{"compound": "Mo6CuAg", "space_group": "Pm-3", "method": "GGA-PBEsol", "computed VBM–CBM gap [eV]": 0.00}
{"compound": "ordered MgZnSn0.5Ge0.5O4", "space_group": "C2/m, no. 12", "method": "r2SCAN+D3(BJ)", "computed VBM–CBM gap [eV]": 2.87}
{"compound": "Sn3Ge8Si", "space_group": "P3m1", "system": "+6.75% shear strain between [11-20] and [0001]", "method": "HSE", "computed VBM–CBM gap [eV]": 0.00}
{"compound": "Sr2MgN6C6O6", "space_group": "R-3, no. 148", "method": "HSE", "computed VBM–CBM gap [eV]": 5.80}
{"compound": "SrRh3Ga2", "space_group": "P6/mmm, no. 191", "method": "r²SCAN", "computed VBM–CBM gap [eV]": 0.00}
{"compound": "AgIn5Te8", "space_group": "P-42m, no. 111", "method": "M05-2X", "computed VBM–CBM gap [eV]": 3.47, "measured": "band gap = 1.11 eV (optical)"}
{"compound": "ordered Ba0.75Ca0.25Te", "space_group": "Cmmm, no. 65", "method": "DD-RSH-CAM+SOC", "computed VBM–CBM gap [eV]": 2.35}
{"compound": "RuAl4", "space_group": "P-6m2", "system": "on the lattice of AgAl4", "method": "HSEsol", "computed VBM–CBM gap [eV]": 0.00}
{"compound": "Hg3As2I2", "space_group": "C2/m", "system": "at 3 GPa", "method": "rVV10", "computed VBM–CBM gap [eV]": 0.00}
{"compound": "LaCoP", "space_group": "I41md, no. 109", "system": "-0.8% (001) biaxial strain", "method": "PBEsol+DMFT", "computed VBM–CBM gap [eV]": 0.00}
{"compound": "YInS2", "space_group": "R-3m, no. 166", "system": "constrained to the ScInS2 lattice", "method": "HSE", "computed VBM–CBM gap [eV]": 1.24}
{"compound": "La2AsSe", "space_group": "R-3m, no. 166", "method": "vdW-DF3-opt1", "computed VBM–CBM gap [eV]": 0.00}
{"compound": "Cd2ZnS3", "space_group": "Cmc21, no. 36", "method": "DD-RSH-CAM", "computed VBM–CBM gap [eV]": 3.15}
{"compound": "ordered ZnS0.5Te0.5", "space_group": "R3m, no. 160", "method": "r²SCAN", "computed VBM–CBM gap [eV]": 0.79, "measured": "ZnS0.5Te0.5 (alloy): band gap = 2.36 eV"}
{"compound": "Al3P2As", "space_group": "P-4m2, no. 115", "system": "P = 1 GPa", "method": "r²SCAN", "computed VBM–CBM gap [eV]": 1.74}
{"compound": "NaLi2AcP2", "space_group": "P-3m1, no. 164", "method": "HSEsol", "computed VBM–CBM gap [eV]": 1.39}
{"compound": "Ba2LaS3", "space_group": "P-3m1", "system": "on the lattice of Ca2LaS3", "method": "HSE", "computed VBM–CBM gap [eV]": 0.00}
{"compound": "GaAsSSe3", "space_group": "P1", "method": "evGW0@r2SCAN", "computed VBM–CBM gap [eV]": 1.80}
{"compound": "Ga2GeTe", "space_group": "I-42d, no. 122", "system": "+3% (001) biaxial strain, out-of-plane dimension fixed", "method": "CAM-B3LYP", "computed VBM–CBM gap [eV]": 2.58}
{"compound": "ordered In0.2Ga0.8As0.4P0.6", "space_group": "R3m, no. 160", "method": "HSE", "computed VBM–CBM gap [eV]": 1.51}
{"compound": "Sr2Au4ZnAgAl4", "space_group": "C2/m, no. 12", "method": "AM05", "computed VBM–CBM gap [eV]": 0.00}
{"compound": "BeCdPo2", "space_group": "Pmn21", "method": "HSE", "computed VBM–CBM gap [eV]": 0.85}
{"compound": "ScInO3", "space_group": "Pmn21, no. 31", "method": "vdW-DF2", "computed VBM–CBM gap [eV]": 1.63}
{"compound": "KLiS", "space_group": "P63/mmc, no. 194", "method": "HSE03", "computed VBM–CBM gap [eV]": 3.56}
{"compound": "SrPb5Se6", "space_group": "C2/m", "system": "at 1.5 GPa", "method": "rVV10", "computed VBM–CBM gap [eV]": 0.79}
{"compound": "ordered Hf0.5Ti0.5O3", "space_group": "Pm, no. 6", "method": "HSE06+D3(BJ)", "computed VBM–CBM gap [eV]": 3.90}
{"compound": "InSbSe3", "space_group": "Cmc21, no. 36", "system": "under uniaxial strain of -3% in the [100] direction", "method": "mTASK", "computed VBM–CBM gap [eV]": 1.10, "measured": "unstrained InSbSe3 (α, orthorhombic): band gap = 1.1 eV"}
{"compound": "Ga7P2Bi3Sb2", "space_group": "R3m, no. 160", "method": "GGA-PBEsol", "computed VBM–CBM gap [eV]": 0.00}
{"compound": "Hf3N4", "space_group": "R-3m, no. 166", "method": "LDA+U", "computed VBM–CBM gap [eV]": 1.06, "measured": "Hf3N4 (cubic (c-Hf3N4), I-43d): band gap = 1.8 eV"}
{"compound": "Fe3N2", "space_group": "I4/mmm", "system": "+1.5% uniaxial strain along [100]", "method": "GGA-PBEsol", "remark": "not the ground state", "computed VBM–CBM gap [eV]": 0.00}
{"compound": "Sr2HfS4", "space_group": "Pbam, no. 55", "method": "GW (G₀W₀@HSE06)", "computed VBM–CBM gap [eV]": 2.93}
{"compound": "AuSiAs", "space_group": "R3m, no. 160", "method": "GW (G₀W₀@r2SCAN)", "computed VBM–CBM gap [eV]": 1.39}